EuO4V (I41/amd)
functional: vdW-DF2
net magnetic moment μ: 1.00 Bohr magnetons per atom

GdIn3 (Pm-3m)
functional: optB88-vdW
remark: in its own antiferromagnetic order
net magnetic moment μ: 0.00 Bohr magnetons per atom

Lu (P63/mmc)
functional: SCAN
net magnetic moment μ: 0.36 Bohr magnetons per atom

cubic SiV3
functional: optB86b-vdW
net magnetic moment μ: 0.00 Bohr magnetons per atom

EuMg2Sb2 (P-3m1)
functional: r2SCAN+D3
remark: in its own antiferromagnetic order
net magnetic moment μ: 0.00 Bohr magnetons per atom
measured: saturation moment per atom 1.4 μB (trigonal CaAl2Si2-type, single crystal, in a saturating field, 1.8 K, isothermal magnetization up to 5.5 T)

CoFe2O4 (Imma)
functional: PBE+U
net magnetic moment μ: 0.43 Bohr magnetons per atom
measured: CoFe2O4 (spinel, Fd-3m): saturation moment per atom 0.529 μB (0 K)

Sr2Co2O5 (Ima2)
functional: vdW-DF-cx
net magnetic moment μ: 0.13 Bohr magnetons per atom

B2 RuZr (Pm-3m)
functional: rev-vdW-DF2
net magnetic moment μ: 0.00 Bohr magnetons per atom

orthoferrite SmFeO3 (Pnma)
functional: rVV10
remark: in its own antiferromagnetic order; 4f moments left out
net magnetic moment μ: 0.00 Bohr magnetons per atom
measured: saturation moment per atom 0.0082 μB (orthoferrite, in a saturating field, weak ferromagnetic moment of canted antiferromagnet)

CrOCl (Pmmn)
functional: r2SCAN+rVV10
net magnetic moment μ: 1.00 Bohr magnetons per atom

ferrosilite (FeO3Si) (Pbca)
functional: HSEsol
remark: in its own antiferromagnetic order
net magnetic moment μ: 0.00 Bohr magnetons per atom

tetragonal Mo5Si3 (I4/mcm)
functional: r2SCAN meta-GGA
net magnetic moment μ: 0.00 Bohr magnetons per atom

O7V4 (P-1)
functional: r2SCAN0
remark: in its own antiferromagnetic order
net magnetic moment μ: 0.00 Bohr magnetons per atom

rhodochrosite (MnCO3) (R-3c)
functional: BLYP
remark: in its own antiferromagnetic order
net magnetic moment μ: 0.00 Bohr magnetons per atom

UO (Fm-3m)
functional: SCAN
remark: in its own antiferromagnetic order
net magnetic moment μ: 0.00 Bohr magnetons per atom

layered perovskite O4RuSr2
functional: HSE06+D3
remark: in its own antiferromagnetic order
net magnetic moment μ: 0.00 Bohr magnetons per atom

hcp Ho (P63/mmc)
functional: optB88-vdW
remark: 4f moments left out
net magnetic moment μ: 0.00 Bohr magnetons per atom
measured: saturation moment per atom 10.34 μB (hcp, 0 K)

spinel Cr2Se4Zn
functional: OFR2
net magnetic moment μ: 0.86 Bohr magnetons per atom
measured: saturation moment per atom 0.8571 μB (spinel, 2 K, magnetisation)

h-HoMnO3
functional: BLYP
remark: in its own antiferromagnetic order; 4f moments left out
net magnetic moment μ: 0.00 Bohr magnetons per atom

Gd5Si3 (P63/mcm)
functional: rVV10
net magnetic moment μ: 4.66 Bohr magnetons per atom

L12 FeNi3 (Pm-3m)
functional: r2SCAN+D4
net magnetic moment μ: 1.32 Bohr magnetons per atom
measured: saturation moment per atom 1.22 μB (single crystal, 300 K, atomically ordered, volume magnetization)

perovskite GdO3Sc
functional: vdW-DF-cx
remark: in its own antiferromagnetic order
net magnetic moment μ: 0.00 Bohr magnetons per atom

IrSi3 (P63mc)
functional: BLYP
net magnetic moment μ: 0.00 Bohr magnetons per atom

filled skutterudite CeP12Ru4
functional: DFT-LDA
net magnetic moment μ: 0.00 Bohr magnetons per atom